Computed values

GaAl3N4 (space group P-4m2) by PET-OMAD-S (machine-learned potential) -> volume per atom 10.7 Å^3/atom
TiSiC$_{2}$ (space group R3m, no. 160), -0.75% biaxial strain in the (0001) plane by PBEsol -> G$_{VRH}$ 58.33 GPa, modulus of elasticity (Hill average) 159.3 GPa, elastic stiffness coefficient c$_{11}$ 363.8 GPa, elastic stiffness coefficient c$_{12}$ 122.3 GPa, elastic stiffness coefficient c$_{13}$ 104.5 GPa
half-Heusler LiAlSi by PBEsol+D3(BJ) -> volume per atom 16.5 Å^3/atom; vs experimental value: volume 17.38 Å³/atom (diffraction)
L12 Ni$_{3}$Ge, +2.4% uniaxial strain along [111] by LDA (remark: doubtful) -> near-Fermi-level density of states (DOS, window half-width ≈ 0.2 eV) 0.472 states/eV per atom
B2 CoGa by PBEsol -> elastic stiffness coefficient c$_{44}$ 123.9 GPa, Voigt-Reuss-Hill Poisson ratio ν$_{VRH}$ 0.335, polycrystalline longitudinal sound velocity 5.712 km s⁻¹, v$_{t}$ (polycrystal) 2.845 km s⁻¹, θ$_{D}$ from elastic constants 422.0 K
SiTiN$_{2}$ (space group P4/nmm, no. 129) by PW91 (remark: doubtful: it includes the strain energy of another functional's geometry) -> enthalpy of formation -0.81 eV atom⁻¹
YMg (space group R-3m, no. 166) by PET-OMAD-S (machine-learned potential) -> volume per atom 26.5 Å^3/atom; vs experimental value: YMg (Pm-3m): volume 27.20 Å³/atom (diffraction)
CdPbSe$_{2}$ (space group P-4m2, no. 115) by MS2 -> volume per atom 33.8 Å^3/atom
fluorite-type AuGa$_{2}$ by LDA (VWN) -> near-Fermi-level density of states (DOS, window half-width ≈ 0.2 eV) 0.312 states/eV per atom, ⟨v$_{F}$⟩ 11.17 10⁵ m/s
InBSbP (space group P3m1, no. 156) by PET-OMAD-S (machine-learned potential) (remark: doubtful: the cell is unstable against strain in DFT) -> elastic stiffness coefficient c$_{11}$ 166.5 GPa, elastic stiffness coefficient c$_{12}$ 62.85 GPa, elastic stiffness coefficient c$_{13}$ 21.81 GPa, elastic stiffness coefficient c$_{33}$ 79.42 GPa, elastic stiffness coefficient c$_{44}$ -34.71 GPa
FeAs2 (space group Pnnm), +1.5% uniaxial strain along [100] by PET-MAD-S 1.6 (machine-learned potential) -> strain energy 2.686 meV/atom, longitudinal stress in uniaxial tension (+) or compression (−) 3.938 GPa
CsCl-type IrAl by PW91 (remark: doubtful) -> near-Fermi-level density of states (DOS, window half-width ≈ 0.2 eV) 0.292 states/eV per atom
rock-salt NaBr, -1.5% biaxial strain in the (110) plane by GW (G₀W₀@PBE) -> theoretical VBM–CBM gap 6.63 eV; vs experimental value: unstrained NaBr (Fm-3m): optical gap 6.7 eV (lowest absorption peak)
rhombohedral BaTiO3 (space group R3m), -3% uniaxial strain along [0001] by PBEsol -> a-axis length 5.661 angstrom, lattice constant c 6.715 angstrom, ρ 6.233 g/cm3, mean distance to the closest neighbouring atom 2.073 angstrom, shortest center-to-vertex distance in the Ba coordination polyhedron 2.732 angstrom, d$_{max}$ from Ba to its first coordination shell 2.831 angstrom; vs experimental value: unstrained BaTiO3 (R3m): a = 5.654, c = 6.954 Å (diffraction); unstrained BaTiO3 (perovskite, P4mm): density 6.02 g/cm³
TlBiS2 (space group R-3m), at 6 GPa by PBEsol -> a-axis length 3.969 angstrom, lattice constant c 20.79 angstrom, ρ 8.388 g/cm3, mean distance to the closest neighbouring atom 2.826 angstrom, shortest center-to-vertex distance in the Bi coordination polyhedron 2.777 angstrom, d$_{max}$ from Bi to its first coordination shell 2.777 angstrom; vs experimental value: TlBiS2 (R-3m) at ambient pressure: a = 4.1, c = 21.9 Å (x-ray diffraction)
γ-TiCu (space group P4/nmm, no. 129), -3.6% biaxial strain in the (110) plane by SevenNet-0 (machine-learned potential) -> volume per atom 14.0 Å^3/atom; vs experimental value: unstrained TiCu (P4/nmm): volume 14.22 Å³/atom (diffraction)